Computed values

| crystal | space group | case | method | remark | highest zone-center phonon frequency [cm⁻¹] | expt. |
|---|---|---|---|---|---|---|
| trigonal TaW<sub>2</sub>MoN<sub>4</sub> | P-3m1, #164 | - | MACE-MPA-0 (machine-learned potential) | without LO-TO splitting | 586 | - |
| hexagonal CoAgCu<sub>2</sub> | P6/mmm, #191 | - | MACE-MPA-0 (machine-learned potential) | without LO-TO splitting | 310 | - |
| chalcopyrite CuGaSe2 | I-42d | +1.5% biaxial strain in the (001) plane | PET-OMAD-S+D3(BJ) (machine-learned potential) | without LO-TO splitting | 248 | unstrained CuGaSe2 (chalcopyrite, I-42d): highest zone-centre phonon = 273 cm⁻¹ (single crystal, E mode, Raman) |
| cubic LaHF | F-43m, #216 | at 12 GPa | DFT (PBEsol) | without LO-TO splitting | 1013 | - |
| WMoS4 | - | sheet | PET-OMat-S (machine-learned potential) | without LO-TO splitting | 448 | - |
| orthorhombic ordered Mg<sub>0.25</sub>Cd<sub>0.25</sub>Zn<sub>0.5</sub>S | Amm2, #38 | - | SevenNet-l3i5 (machine-learned potential) | without LO-TO splitting | 344 | - |
| 2H-Si<sub>0.5</sub>Ge<sub>0.5</sub> | - | - | r2SCAN meta-GGA | without LO-TO splitting | 415 | Si0.5Ge0.5 (diamond-type random alloy, Fd-3m): highest zone-centre phonon = 490 cm⁻¹ (film, 300 K, Raman scattering) |
| β-InSe | P6<sub>3</sub>/mmc, #194 | -1.5% biaxial strain in the (0001) plane | PET-OMAD-S+D3(BJ) (machine-learned potential) | without LO-TO splitting | 237 | unstrained InSe (P63/mmc): highest zone-centre phonon = 227 cm⁻¹ (micro-Raman at room temperature) |
| trigonal CaMg<sub>2</sub>Bi<sub>2</sub> | P-3m1, #164 | - | r2SCAN meta-GGA | without LO-TO splitting | 240 | - |
| TlInS<sub>2</sub>-III | - | +1% biaxial strain in the (11-20) plane | DFT (PBEsol) | without LO-TO splitting | 278 | - |
| MoTe<sub>2</sub> | - | freestanding sheet, +1.2% biaxial strain in its plane | DFT (PBE) | without LO-TO splitting | 284 | - |
| FeS | - | freestanding sheet | DFT (PBE) | without LO-TO splitting | 404 | - |